DFT results

Task: estimate the r2SCAN result for LaIrGe (space group I4_1md, tetragonal).
Answer: volume per atom 23 Å³/atom

Q: What does r2SCAN+rVV10 give for Ti2B2N (space group R-3m, rhombohedral)?
A: The volume per atom is 9 Å³/atom.

Task: estimate the r2SCAN result for Al4NbCN4 (space group P3m1, trigonal).
Answer: volume per atom 11 Å³/atom

Q: What does r2SCAN give for Ce2AsON (space group I-4m2, tetragonal)?
A: The volume per atom is 18 Å³/atom.

Task: estimate the r2SCAN result for SrSn2 (space group R-3m).
Answer: volume per atom 35 Å³/atom

Q: What does r2SCAN give for Li2Ag (space group P6/mmm, hexagonal)?
A: The volume per atom is 16 Å³/atom.

In experiments on SrMoO4 (I41/a), the volume is 14.64 Å³/atom (298 K, diffraction).
Task: estimate the r2SCAN+rVV10 result for SrMoO4 (space group P4/nbm, tetragonal).
Answer: volume per atom 14 Å³/atom

Experiment gives Na2GeTeO6 (P-31c) a volume of 11.96 Å³/atom (diffraction).
Task: estimate the HSE06 result for Na2GeTeO6 (space group R3, rhombohedral).
Answer: volume per atom 12 Å³/atom

Q: What does r2SCAN give for KI2O5F (space group Pc, monoclinic)?
A: The volume per atom is 19 Å³/atom.

Task: estimate the PBE result for Hf4N5 (space group I4/m, tetragonal).
Answer: volume per atom 13 Å³/atom

Q: What does r2SCAN give for Th2C (space group Fd-3m, cubic)?
A: The volume per atom is 25 Å³/atom.

Experimentally, ZnS (P63mc) has a volume of 19.81 Å³/atom (diffraction).
Q: What does r2SCAN give for wurtzite ZnS?
A: The volume per atom is 20 Å³/atom.

Task: estimate the PBEsol result for PdTiTe2 (space group Pmn2_1, orthorhombic).
Answer: volume per atom 25 Å³/atom

Measurements on LiCoF4 (P21/c) find a volume of 10.61 Å³/atom (diffraction).
Task: estimate the r2SCAN+U result for LiCoF4 (space group Cmmm, orthorhombic) (no spin).
Answer: volume per atom 10 Å³/atom

Task: estimate the r2SCAN result for YCuC (space group P6_3/mmc, hexagonal).
Answer: volume per atom 14 Å³/atom

Q: What does r2SCAN+rVV10 give for PbCdGeS4 (space group I-4)?
A: The volume per atom is 24 Å³/atom.

Task: estimate the r2SCAN result for TaNbB4 (space group Immm).
Answer: volume per atom 9 Å³/atom

Q: What does r2SCAN give for CsMgH3 (space group R-3m, rhombohedral)?
A: The volume per atom is 17 Å³/atom.

Task: estimate the r2SCAN+rVV10 result for BaCuGe (space group P6_3/mmc, hexagonal).
Answer: volume per atom 26 Å³/atom

Q: What does r2SCAN give for MgTi2NH (space group P3m1, trigonal)?
A: The volume per atom is 13 Å³/atom.

Task: estimate the vdW-DF3-opt2 result for Hg3NbOF5 (space group Cm, monoclinic).
Answer: volume per atom 19 Å³/atom

In the lab, K2Si2O5 (Cc) shows a volume of 15.15 Å³/atom (150 K, diffraction).
Q: What does r2SCAN+rVV10 give for K2Si2O5 (space group P63)?
A: The volume per atom is 17 Å³/atom.

Task: estimate the r2SCAN result for Ba4AgPbP (space group I2_12_12_1, orthorhombic).
Answer: volume per atom 39 Å³/atom

Task: estimate the r2SCAN result for AgMoO2(AsO4) (space group Pnma).
Answer: volume per atom 13 Å³/atom

Q: What does r2SCAN give for FeCoAs (space group P-62m, hexagonal)?
A: The volume per atom is 12 Å³/atom.

Q: What does r2SCAN give for cubic RbCdF3 (space group Pm-3m)?
A: The volume per atom is 17 Å³/atom.

Q: What does r2SCAN+rVV10 give for K2RhP2 (space group Cmcm, orthorhombic) (no spin)?
A: The volume per atom is 26 Å³/atom.

Q: What does r2SCAN give for V2BeBP (space group P-6m2, hexagonal)?
A: The volume per atom is 10 Å³/atom.

Q: What does r2SCAN+rVV10 give for NaNbTe2 (space group P-6m2, hexagonal)?
A: The volume per atom is 25 Å³/atom.

Q: What does r2SCAN give for Na2Zn2AsP (space group P-6m2, hexagonal)?
A: The volume per atom is 21 Å³/atom.

Q: What does r2SCAN give for LaRuBH (space group P4/nmm, tetragonal)?
A: The volume per atom is 16 Å³/atom.

Task: estimate the r2SCAN result for WRe2B (space group Cmcm, orthorhombic).
Answer: volume per atom 13 Å³/atom